Computed values

In experiments on ZnS (F-43m), the Young's modulus is 74 GPa (polycrystal, standard CVD) and the Poisson's ratio is 0.32 (295 K, Voigt-Reuss-Hill average of measured elastic constants). In experiments on ZnS (β, F-43m), the shear modulus is 31.2 GPa.
Task: estimate the DFT-PBEsol result for rock-salt zinc sulfide in Fm-3m, #225.
Answer: shear modulus (VRH average) 50.13 GPa, VRH Young's modulus 128.7 GPa, c11 159.5 GPa, c12 69.14 GPa, c44 53.72 GPa and Voigt-Reuss-Hill Poisson ratio ν_VRH 0.284